At the GW (G0W0@PBE) level, SiC (Cm) shows a computed smallest direct gap of 3.383 eV. When SiC (3C, F-43m) is measured, the smallest direct gap is 6.0 eV (298 K).
According to DFT (PBEsol), AlInC₃N₆ (R3c) (cell parameters taken from InGaC₃N₆) has a computed smallest direct gap of 2.271 eV.
According to DFT (PBEsol), LuScTaNbO₈ (P2) (+4.5% biaxial strain parallel to (010)) has a computed smallest direct gap of 3.258 eV.
According to HSE06@PBE, ordered Cd₀.₅Zn₀.₅Te (Pmn2₁) (-1% biaxial strain parallel to (001)) has a computed smallest direct gap of 1.620 eV.
At the DFT (PBE) level, PbGeSi₁₄ (P4̄2m) (-1% biaxial strain parallel to (100)) (remark: doubtful: the gap is so narrow that the bands may be crossed or inverted) shows a computed smallest direct gap of 0.131 eV.
At the PBE+D3(BJ) level, LiBS2 (R3m) shows a computed smallest direct gap of 1.292 eV.
According to HSE06@PBE, Bi₂STe₂ (Cm) has a computed smallest direct gap of 0.720 eV. Experiment gives Bi2STe2 (R-3m) a band gap of 0.22 eV (polycrystal, from the Seebeck coefficient against temperature).
At the hybrid DFT (HSE06) level, w-InN (+1.5% [11̄00] uniaxial strain, lateral dimensions fixed) shows a computed smallest direct gap of 0.426 eV. When unstrained InN (wurtzite, P63mc) is measured, the band gap is 0.7 eV (298 K, approximate).
According to DFT (r2SCAN), ordered Hf₀.₅Ti₀.₅O₂ (Pc) (uniaxial [001] strain of +0.75%) has a computed smallest direct gap of 3.780 eV.
According to B3LYP, SrTi₂GeO₆ (P4/mmm) has a computed smallest direct gap of 3.887 eV.
According to HSE06@PBE, Cd4SeTe3 (Cm) has a computed smallest direct gap of 1.139 eV.
According to DFT (PBE), C3Si2 (R3m) (-2% biaxial strain in the (11-20) plane) has a computed smallest direct gap of 1.529 eV.
At the HSE06@PBE level, pyrite-type CdSe2 (Pa-3) shows a computed smallest direct gap of 1.722 eV.
At the B3LYP level, LaBaAlTiO₆ (F4̄3m) (cell parameters taken from LaPbAlTiO₆) shows a computed smallest direct gap of 4.761 eV.
According to DFT (PBEsol), ZrO₂ (P4₂/nmc) (under 7.5 GPa pressure) has a computed smallest direct gap of 4.106 eV. In experiments on ZrO2 (tetragonal, P42/nmc), the smallest direct gap is 5.87 eV (film, nanostructure, 5 nm layers in Al2O3 nanolaminate, Al2O3 absorption subtracted, optical transmission and reflection).
At the DFT (PBE) level, HfO2 (Pbca) (+2.4% biaxial strain in the (001) plane) shows a computed smallest direct gap of 3.965 eV. Measurements on unstrained HfO2 (monoclinic, P21/c) find a smallest direct gap of 5.61 eV (powder, 300 K, diffuse reflectance).